Compound, Symmetry, System, measured, Theory, Remark, Result
orthorhombic sodium iron trifluoride (NaFeF3), Cmcm, "(010) in-plane biaxial strain of +1.5%, no out-of-plane cell relaxation", "NaFeF3 (Pnma): ordered moment = 4.25 μB (for Fe, at 2 K, by neutron diffraction, on a powder)", DFT (PBE), -, largest on-site spin moment 3.566 Bohr magnetons
monoclinic Ca2CrOF6, Cc, -, -, PBE+U, -, atomic volume 13 Å^3/atom
hexagonal TaSiC2, P63mc, -, -, DFT (PBE), doubtful: it includes the strain energy of another functional's geometry, formation energy from the elements 0.1 eV/atom
orthorhombic LaCrSn4, Pmma, -, -, DFT (PBE), -, formation energy from the elements -0.2 eV/atom
orthorhombic TaNbN2, Imm2, -, -, DFT (PBEsol), -, average electron effective mass 0.45 m_e
orthorhombic NbWO4, Cmmm, "biaxial ε_∥ = -2.4%, (001) plane", -, DFT (PBE), -, distance from W to its farthest first-shell neighbor 2.041 Å; (001) out-of-plane strain 2.381 %
Ge2CO2, -, "two-dimensional structure, biaxially strained in plane by -3%", -, DFT (PBEsol), -, ionization potential 7.5 eV
monoclinic hafnium zirconate (HfZrO4), P21/c, -, -, r2SCAN meta-GGA, -, D_calc 7.308 g/cc; nearest-neighbor distance averaged over all atoms 2.083 Å; unit cell dimension a 5.823 Å; b-axis length 4.843 Å; lattice constant c 5.821 Å; β angle of the conventional unit cell 112.5 °